orthorhombic Ca₃GeO [Imma, orthorhombic] / PBEsol / volume 20 Å³ per atom; vs observed: Ca3GeO (Pm-3m): volume = 21.14 Å³/atom (diffraction)
BaTiSi3O9 [P-6c2], -0.5% biaxial strain in the (10-10) plane / r2SCANh / calculated band gap 4.7 eV